- NaVI₃ (P6₃/mmc, No. 194): DFT-r2SCAN (remark: not the ground state) mean electron mass 1.45 electron masses
- cadmium carbodiimide (I4̄m2, No. 119): DFT-r2SCAN lowest optical phonon at the zone centre (negative if imaginary) 111.7 cm⁻¹, mean electronic relative permittivity 3.284, long-wavelength refractive index (mean over directions) 1.812, birefringence (extraordinary less ordinary index) 0.523
- Ti₂MoGa₂ (C2/m, No. 12): DFT-HSE06 (remark: doubtful: it relaxed to a cell whose proportions differ from the given one's by over 8%) calculated band gap 0.0 eV
- ordered Mg₀.₂₅Zn₀.₂₅Hg₀.₅S (Cm, No. 8): DFT-HSE06 calculated band gap 1.6 eV
- Al₄BP₅ (R3m, No. 160): DFT-PBEsol energy of formation -0.4 eV per atom
- NbWAl (I4mm, No. 107), on the lattice of VWAl: r2SCAN+SOC density of states within about 0.2 eV of the Fermi level 0.459 states/eV per atom, mean Fermi velocity 4.181 10⁵ m/s
- gallium orthotantalate (C2/m, No. 12): DFT (LDA) calculated band gap 4.1 eV [experiment: GaTaO4 (P2/c): band gap = 4.61 eV (powder, diffuse reflectance)]
- SrNiCl₆ (R3̄m, No. 166): vdW-DF2 volume 25 Å³ per atom